DFT results

tetragonal MgInAlSe4 in I-4, +1.5% biaxial strain in the (110) plane, other dimensions held by r2SCAN meta-GGA → ⟨d_NN⟩ 2.462 Å, min. In–1NN distance 2.612 Å, maximum distance from In to its first-shell neighbors 2.618 Å
cubic NiPd3In4 in Im-3m by r2SCAN meta-GGA → calculated energy band gap 0.00 eV
pyrite-type SiO2 in Pa-3, at 3 GPa by AM05 → lowest optical phonon frequency at Γ (imaginary shown as negative) 322.7 cm^-1, average high-frequency dielectric constant 4.001, isotropically averaged refractive index n(λ → ∞) 2.000, extraordinary minus ordinary refractive index 0.000; vs measured: SiO2 (phase not stated) at ambient pressure: electronic permittivity = 2.3 (from n squared), size of the birefringence = 0.009; SiO2 (tridymite) at ambient pressure: refractive index = 1.47 (at 589 nm)
monoclinic Ta5NbC3 in Cm by mBEEF → mean density of states in a window of roughly ±0.4 eV centred on E_F 0.376 states/eV per atom, ΔH_mix relative to Nb2C (P-31m) and Ta2C (P-31m) -1.409 meV per atom
monoclinic Zn2La2CuAgP4 in Cm by r2SCAN meta-GGA (remark: doubtful) → electron effective mass m* 0.34 m_0
monoclinic Ta2CdCl6 in C2/m, on the lattice of V2CdCl6 by rVV10 → ⟨d_NN⟩ 2.573 Å, average distance from the Ta site to its 6 nearest neighbors 2.577 Å
tetragonal Al2Y in I4/mmm by DFT-LDA → mean density of states in a window of roughly ±0.2 eV centred on E_F 0.730 states/eV per atom
Ru2NiGa3 in P4/mmm by optB86b-vdW → mean density of states in a window of roughly ±0.4 eV centred on E_F 0.601 states/eV per atom
Co4PtAl5 in P4/mmm, +1.12% shear strain between [110] and [001] by HSE06 hybrid DFT → mean density of states in a window of roughly ±0.2 eV centred on E_F 0.130 states/eV per atom, energy difference ΔE with respect to the unstrained lattice 0.553 meV per atom, shear stress τ 1.365 GPa
trigonal GaAlAsN in P3m1 by TPSS → mean density of states in a window of roughly ±0.2 eV centred on E_F 0.132 states/eV per atom
ZnWO4 in P2/c by r2SCAN meta-GGA (remark: doubtful: two programs disagree under PBEsol) → direction-averaged lattice contribution to the thermal conductivity at room temperature 4.478 W/m-K, isotopically pure lattice thermal conductivity κ_pure at room temperature, averaged over x, y and z 4.503 W/m-K; vs measured: thermal conductivity = 4.54 W/(m K) (along c, 300 K, steady-state longitudinal heat flow)
BaPAs in P21/m by SevenNet-0 (machine-learned potential) → formation enthalpy -0.79 eV atom⁻¹